Simulation summary

Task: estimate the r2SCAN meta-GGA result for the Ti3ZnN (010) surface [#63] (remark: on (010), nearest to Ti).
Answer: dissociation barrier of adsorbed H2O (r2SCAN) 0.15 eV and r2SCAN transition-state energy for H2O dissociation -0.848 eV

Q: What does r2SCAN meta-GGA give for eta-Ti3NiAl2N?
A: The average volume per atom is 13 Å^3/atom.
In experiments on Ti3NiAl2N (Fd-3m), the volume is 13.12 Å³/atom (diffraction).

Task: estimate the r2SCAN meta-GGA result for the Sc3Se (230) surface [#62].
Answer: workfunction 3.1 eV

Q: What does the study of a defect (r²SCAN, against HSE06's band edges) give for interstitial Fe in orthorhombic bismuth tantalate?
A: The defect formation energy E_f (EF at midgap, most favorable chemical potentials) is 0.46 eV and the interstitial E_f at EF = Eg/2 (elemental chemical potential) is -0.08 eV.

Task: estimate the r2SCAN meta-GGA result for (NH4)2NaAlF6 [#225].
Answer: computed E_gap 7.6 eV

Q: What does RPBE give for the (001) surface of Pd4GeSb [Pnma]?
A: The surface energy is 0.7 J/m^2.

Q: What does r2SCAN meta-GGA give for the Ba2GeTe2Se2 (011) surface [#11] (remark: on (011), next to Te)?
A: The r2SCAN dissociative adsorption energy of CH4 (adjacent fragments) is 1.90 eV.

Task: estimate the r2SCAN meta-GGA result for a dilute Sb solute in CoNi3Si4 [Pm].
Answer: E_sol(Sb) 1.27 eV, heat of solution of antimony at its solubility limit 1.27 eV, volume change per Sb solute atom 9.7 Å³ and solution enthalpy difference (at saturation minus from the element) 0.00 eV